Calculated properties

| formula | symmetry | case | theory | remark | result | measured |
|---|---|---|---|---|---|---|
| PbCdS2 | P1 | neutral vacant Pb site (site 3 of 3), 24-atom host supercell | PBEsol | - | theoretical widest band gap in the vicinity of the Fermi level 0.911 eV; theoretical energy separation between the highest filled and lowest empty states 0.000 eV | - |
| PdAu12Ag3 | P4/mmm | neutral interstitial H atom, 32-atom host supercell | LDA | - | density of states within about 0.4 eV of the Fermi energy 0.303 states/eV per atom | - |
| TiNbMn4 | P-3m1 | - | r2SCAN | doubtful: the cells may be in different spin or electronic states, so their differences needn't come from the stated change | cell volume per atom 12.6 Å^3/atom | - |
| La2Cl5At | Pm | neutral At interstitial, 32-atom cell | PBEsol | - | theoretical energy separation between the highest filled and lowest empty states 0.399 eV | - |
| wolframite-type MgMoO4 | - | Si atom occupying a Mg lattice site, 25% Si-doped | r2SCAN | - | total spin magnetic moment of the cell 2 μ_B; largest on-site spin moment 0.508 μ_B | - |
| Pd3Se (100) | Cmcm | 7.7 Å slab | HISS | doubtful: it includes the strain energy of another functional's geometry | specific surface energy 1.21 J m-2 | - |
| La3ScNi8 | Cm | neutral vacant Ni site (site 1 of 4), supercell size: 36 atoms, reference: pure elements | PBEsol | - | defect formation energy 1.52 eV | - |
| PbB4O7 | Pmn21 | Ga substituting for Pb, 1 in 4 | PET-OMat-S (machine-learned potential) | - | substitution energy E_sub 1.45 eV | - |
| Fe2Pd3Ni7 | Cmmm | - | r2SCAN | - | total magnetic moment per atom 1.07 μB/atom | - |
| Mg3RhPd2Ga3 | P-62m | Cu atom occupying a Mg lattice site, 1 out of 9 | TM | - | density of states within about 0.4 eV of the Fermi energy 0.422 states/eV per atom | - |
| Co2Ni7 | P-31m | (11-20) surface, 8.5 Å film | HSE06 | doubtful: the run may have ended in a false, metastable or unconverged electronic or spin state | total magnetic moment per atom 1.08 μB/atom | - |
| Cs3Li3As2 | R-3m | neutral vacant Cs site (18-fold site), 32-atom host supercell | r2SCAN | - | total spin magnetic moment of the cell 0.999 μ_B; largest on-site spin moment 0.055 μ_B | - |
| K3F2Br | Immm | - | r2SCAN+SOC | doubtful | directional harmonic mean hole mass ⟨1/mh*⟩⁻¹ 1.711 m0 | - |
| WMoVSe6 | Cm | atomically thin sheet, 1 layer thick | LDA | - | E_vac − EF 5.68 eV | - |
| MgPt5Pd2 | I4/mmm | - | SevenNet-0 (machine-learned potential) | - | bulk modulus 185 GPa | - |
| In2Ga2BAs5 | I-4m2 | - | r2SCAN | - | theoretical minimum vertical band gap 0.175 eV | - |
| Rh4CuAl3 | R-3m | neutral vacant Cu site, 32-atom host supercell | LDA (VWN) | - | density of states within about 0.4 eV of the Fermi energy 0.407 states/eV per atom | - |
| YB6 | Pm-3m | N substituting for B, 1 in 48 | PET-MAD-S 1.6 (machine-learned potential) | - | substitution energy E_sub 2.22 eV | - |
| FeCo2Ga | P4/mmm | neutral Fe vacancy, 32-atom cell | PBEsol+DMFT | - | largest persistent d-electron local moment in the paramagnet 2.511 μ_B; largest instantaneous d-electron local moment 2.740 μ_B | - |
| Hf3Zr2Ge3 | P63/mcm | Ti atom occupying a Zr lattice site, 1 out of 8 | HSE06 | - | substitution energy E_sub 0.00 eV | - |
| Mo2RhNi | Pmmm | (110) surface, 11.0 Å film | r2SCAN | - | density of states within about 0.2 eV of the Fermi energy 0.992 states/eV per atom | - |
| Bi4SnSiO10 | Cm | - | optB88-vdW | - | directional harmonic mean hole mass ⟨1/mh*⟩⁻¹ 1.436 m0 | - |
| ZrPdIn2 | P4/mmm | - | PBEsol | - | cell volume per atom 19.2 Å^3/atom | - |
| marcasite-type OsTe2 | - | - | r2SCAN | - | cell volume per atom 23.2 Å^3/atom | OsTe2 (Pa-3): volume = 21.81 Å³/atom (diffraction) |
| ZrPtS2Se2 | P-3m1 | - | HSE06+D3(BJ) | - | theoretical widest band gap in the vicinity of the Fermi level 0.343 eV; theoretical energy separation between the highest filled and lowest empty states 0.343 eV | - |
| Ti3Fe2Pd | P4/mmm | - | MACE-MPA-0 (machine-learned potential) | - | wavenumber of the lowest-lying optical phonon at the Brillouin zone centre (negative if imaginary) 76.48 cm-1 | - |
| Ba3Al2GeSi (010) | Imm2 | 12.5 Å slab | r2SCAN | - | E_vac − EF 3.12 eV | - |
| TlCrO2Cl2 | Pmm2 | - | LDA+U | doubtful | directional harmonic mean hole mass ⟨1/mh*⟩⁻¹ 2.615 m0 | - |
| TiNbVIr (110) | F-43m | 10.9 Å slab | r2SCAN | - | specific surface energy 2.56 J m-2 | - |
| RbSbS2 (001) | P-1 | 11.5 Å slab | vdW-DF-cx | - | ionisation energy 4.31 eV | - |
| PuNi2Si2 | I4/mmm | - | PBEsol | - | cell parameter a 3.874 Å; lattice constant c 9.686 Å | - |
| Ba2In2AsP | Pmn21 | - | SevenNet-0 (machine-learned potential) | - | transverse elastic wave velocity in the polycrystal 1.554 km/s; Debye temperature ΘD from the average sound velocity 162.3 K | - |